We ran HSE on cubic lead hafnate in Pm-3m and found that its calculated band gap is 3.49 eV. Experimentally, PbHfO3 (perovskite, Pbam) has a band gap of 3.4 eV (optical measurement).